- SrPdAgSi₂(100) surface (I-4m2), 6.5 Å slab: HSE06 hybrid DFT (remark: doubtful: it includes the strain energy of another functional's geometry) specific surface energy 1.03 J m⁻²
- LaPd₈In₂ (P-1), Au dopant on a Pd site (site 4 of 4), 1 out of 24: HSE06 hybrid DFT density of states within about 0.4 eV of the Fermi energy 0.308 states/eV per atom
- WAl5 (P6322), Cu substituting for W, 1 in 6: r2SCAN meta-GGA energy of substitution 2.02 eV
- IrGe2 (Fm-3m), (110) surface, 4.2 Å film: r2SCAN meta-GGA (remark: doubtful) work function φ 4.74 eV
- Mn3SnN (Pm-3m), C substituting for N, 1 in 7: DFT (PBEsol) a-axis lattice constant 3.820 Å, mean distance between the dopant and its 6 nearest neighbours 1.931 Å, change in average atomic volume 0.252 %
- zircon-type lutetium orthovanadate(100) surface, 3.5 Å slab: HSE06 hybrid DFT calculated lowest direct band-gap energy E_dir 5.152 eV; vs experiment: bulk LuVO4 (I41/amd): band gap 3.87 eV (luminescence excitation spectra)
- ScZrNi₄Al₂ (P-6m2): DFT (PBEsol) C33 205.9 GPa, C44 52.39 GPa, Hill-averaged Poisson ratio 0.333
- MoNi₂Cu (P4/mmm), Co dopant on a Ni site, 1 out of 16: HISS density of states within about 0.4 eV of the Fermi energy 0.431 states/eV per atom
- Pt₄In (I4/m): r2SCAN meta-GGA heat of formation -0.28 eV/atom
- lithium hexatitanate (C2/m), N dopant on an O site (site 2 of 7), x_N = 7.69%: r2SCAN meta-GGA calculated widest band gap in the vicinity of the Fermi level 1.749 eV, calculated energy gap between occupied and unoccupied states 0.550 eV; vs experiment: undoped Li2Ti6O13 (C2/m): band gap 3.52 eV (powder)
- WTi₃C₄(100) surface (I4/mmm), 6.4 Å slab: r2SCAN+SOC (remark: doubtful: it includes the strain energy of another functional's geometry) specific surface energy 1.60 J m⁻²
- WGa4 (Im-3m), neutral Ga vacancy, 40-atom cell, W-rich: DFT (PBEsol) formation energy 3.60 eV
- germanium difluoride (P2₁2₁2₁), Cu dopant on a Ge site, 1 out of 8: BEEF-vdW M_tot per cell 1 Bohr magnetons, largest local spin magnetic moment μ_spin 0.635 Bohr magnetons
- PdAgZn₂ (Fm-3m), Cu dopant on a Pd site, 1 out of 8: SOGGA density of states within about 0.4 eV of the Fermi energy 0.297 states/eV per atom
- CdHg₂Zn₂Se₅ (Imm2): r2SCAN+D4+SOC (remark: doubtful: it includes the strain energy of another functional's geometry) heat of formation -0.57 eV/atom
- CsHg₂InSe₄ (I222), Al dopant on a Hg site, 1 out of 8: DFT (PBEsol) a-axis lattice constant 6.881 Å, lattice constant b 8.027 Å, cell parameter along the c axis 9.376 Å, mean distance between the dopant and its 2 nearest neighbours 2.385 Å, change in average atomic volume -1.784 %